Computed values

DFT-PBEsol gives wurtzite GeC [No. 186] ((0001)-plane biaxial strain: -1.5%) a calculated smallest direct gap of 3.342 eV.
hybrid DFT (HSE06) predicts that BaSrAgSb [No. 216] (using the BaSrAgBi cell parameters) (remark: doubtful) has a calculated smallest direct gap of 0.928 eV.
hybrid DFT (HSE06) predicts that PbCO3 [No. 59] (at 2 GPa) has a calculated smallest direct gap of 5.272 eV. Experimentally, PbCO3 (Pnma) at ambient pressure has a band gap of 4.4 eV.
evGW0@PBEsol predicts that SrBi2O6 [No. 162] has a calculated smallest direct gap of 3.051 eV and a median energy of the optical transitions of 8.928 eV.
r2SCAN+D3(BJ) gives Bi2SbGaS6 [No. 160] (at 3 GPa) a calculated smallest direct gap of 0.713 eV.
r2SCANh predicts that ordered PbZnS1.75Se0.25 [No. 156] (using the Pb4Cd4S7Se cell parameters) has a calculated smallest direct gap of 1.380 eV.
B1WC predicts that Ba4SO3 [P-43m] has a calculated smallest direct gap of 3.570 eV.
SCAN0 predicts that Pb2AlBiO6 [No. 225] (using the Ba2AlBiO6 cell parameters) has a calculated smallest direct gap of 2.346 eV.
DD-r2SCANH gives Na3Mn2BiO6 [No. 5] ((001)-plane biaxial strain: +1.5%) a calculated smallest direct gap of 2.685 eV and a largest spin moment on one atom of 3.777 μB.
hybrid DFT (HSE06) gives LiAgGa2Se4 [No. 82] a calculated smallest direct gap of 2.302 eV, a shear modulus (Hill average) of 19.78 GPa, a Young's modulus (Hill average) of 51.86 GPa, an elastic constant C11 of 64.09 GPa, an elastic constant C12 of 34.29 GPa and an elastic constant C13 of 38.67 GPa. As measured, Li0.5Ag0.5GaSe2 (alloy, I-42d) has a band gap of 2.2 eV.
hybrid DFT (HSE06) gives MgPb3S2Se2 [No. 160] a calculated smallest direct gap of 1.044 eV.
r2SCAN+D3(BJ) gives In2GaSe2S [No. 156] a calculated smallest direct gap of 0.981 eV.
DFT (r2SCAN) predicts that ordered Cd0.5Zn0.5PbO2 [No. 44] (at 2.5 GPa) has a calculated smallest direct gap of 1.855 eV.
hybrid DFT (HSE06) predicts that ordered CuAl0.5Ga0.5S0.5Se1.5 [No. 1] has a calculated smallest direct gap of 1.988 eV.
B1WC gives SO2 [Aea2] (+1.6% uniaxial strain along [100]) a calculated smallest direct gap of 5.010 eV and a median energy of the optical transitions of 11.22 eV.
GW (G₀W₀@r2SCAN) predicts that CaAl2S4 [No. 97] (under uniaxial strain of +1.6% in the [100] direction, other dimensions fixed) has a calculated smallest direct gap of 5.638 eV. In the lab, unstrained CaAl2S4 (Fddd) shows a band gap of 4.63 eV (single crystal, 300 K, optical energy gap).
DFT (r2SCAN) predicts that Ga3AlN4 [P3m1] has a calculated smallest direct gap of 2.723 eV. Experiment gives Ga3AlN4 (alloy, P63mc) a band gap of 3.95 eV (film, 106 nm, 300 K, spectroscopic ellipsometry).
GW (G₀W₀@HSE06) predicts that AgCdPS4 [No. 82] has a calculated smallest direct gap of 4.061 eV.
mBEEF gives zinc-blende MgSe [F-43m] (+1.12% shear strain between [001] and [110]) a calculated smallest direct gap of 3.759 eV. In the lab, unstrained MgSe (zincblende, F-43m) shows a band gap of 4.0 eV.
r2SCAN+D3(BJ) predicts that InGaS3 [No. 36] (+1% uniaxial strain parallel to [001]) has a calculated smallest direct gap of 2.330 eV. As measured, unstrained InGaS3 (P61) has a band gap of 2.73 eV (imaging spectroscopic ellipsometry).
hybrid DFT (HSE06) gives ordered In0.5Ga0.5As [No. 156] a calculated smallest direct gap of 0.397 eV. In the lab, In0.5Ga0.5As (alloy, F-43m) shows a band gap of 0.81 eV.
DFT-PBEsol predicts that Pb3HgZn3S7 [No. 160] has a calculated smallest direct gap of 0.929 eV.
hybrid DFT (HSE06) gives Na2TiF6 [No. 162] (using the Na2ZrF6 cell parameters) a calculated smallest direct gap of 7.052 eV.
HSE06@PBE gives BaAl2ZrO6 [P4/mmm] (at 20 GPa) a calculated smallest direct gap of 4.125 eV.